Calculated properties

Task: estimate the r2SCAN+rVV10 result for calcite-type VBO3.
Answer: largest local moment 1.59 Bohr magnetons, magnetisation μ0M 0.53 T and min(E_non-FM) − EFM 11 meV per magnetic atom
As measured, VBO3 (R-3c) has a net moment of 0.362 μB/atom (from static magnetisation).

Q: What does rev-vdW-DF2 give for orthorhombic NaOs2O2Br6 [#71]?
A: The mass density is 5.96 g/cm^3, the energy above the convex hull of competing phases is -18 meV atom⁻¹ and the density of states at the Fermi energy is 0.61 per eV per atom.

Task: estimate the r²SCAN result for monoclinic Mg2SiS4 [#7].
Answer: mean atomic volume 22.4 Å³ per atom

Task: estimate the r2SCAN+rVV10 fit to orders, Monte Carlo result for cubic Mn(CN)2 [#215] (transition: Curie).
Answer: Curie temperature TC by total-energy mapping 268 K

Q: What does r²SCAN give for monoclinic Cs2AgAs2O7 [#8]?
A: The mean atomic volume is 19.8 Å³ per atom.

Q: What does GGA-PBE give for monoclinic NaYO2 [#15]?
A: The heat of formation is -2.80 eV atom⁻¹.

Task: estimate the r2SCAN+rVV10 result for cubic K2HgTe [#225].
Answer: mean atomic volume 34.4 Å³ per atom

Task: estimate the r²SCAN result for cubic Ra2SrMoO6 [#225].
Answer: mass density 7.44 g/cm^3 and cohesive energy (E_coh) 5.56 eV atom⁻¹

Q: What does vdW-DF3-opt2 give for monoclinic ErBrCl2 [#5]?
A: The mass density is 4.52 g/cm^3.

Task: estimate the r2SCAN+U result for orthorhombic MnRuO4 [#65].
Answer: largest local moment 2.84 Bohr magnetons, magnetisation μ0M 0.20 T and absolute spin polarisation at the Fermi level 73 %

Q: What does HSE give for orthorhombic BaSrSn [#62]?
A: The magnetic moment per atom is 0.00 μB per atom.

Q: What does r2SCAN+rVV10 give for cubic CoCl2 [#227]?
A: The CBM spin splitting is 0.00 eV.